[GGA-PBEsol] trigonal IrTe₂Tl [P3̄m1, trigonal] (remark: without LO-TO splitting): ω_max(Γ) = 182 cm^-1
[LDA] cinnabar-type HgSe, +1.5% (112̄0) biaxial strain (remark: without LO-TO splitting): ω_max(Γ) = 209 cm^-1; vs measured: unstrained HgSe (F-43m): highest zone-centre phonon = 133 cm⁻¹ (90 K, Raman scattering)
[SG4] BC8 Si, ε = +3% along [001], all other strain components zero (remark: doubtful: differences from other cells or methods may come from unequal k-meshes, smearings or other settings; without LO-TO splitting): ω_max(Γ) = 453 cm^-1; vs measured: unstrained Si (Fd-3m): highest zone-centre phonon = 520 cm⁻¹ (Raman scattering)
[GGA-PBEsol] C38-type AlGeMn, [001] axis strained uniaxially by -2% (remark: without LO-TO splitting): ω_max(Γ) = 355 cm^-1
[GGA-PBEsol] CuNbO3 [C2/m], +0.8% biaxial strain in the (001) plane (remark: without LO-TO splitting): ω_max(Γ) = 881 cm^-1
[r²SCAN] orthorhombic Au₅Mo [Cmmm, orthorhombic] (remark: not the ground state; without LO-TO splitting): ω_max(Γ) = 165 cm^-1
[GGA-PBEsol] monoclinic Br₃GaNa [C2/m, monoclinic] (remark: without LO-TO splitting): ω_max(Γ) = 307 cm^-1
[GGA-PBEsol] hexagonal GeNi₂ [P6₃/mmc, hexagonal], -1% (112̄0) biaxial strain (remark: without LO-TO splitting): ω_max(Γ) = 303 cm^-1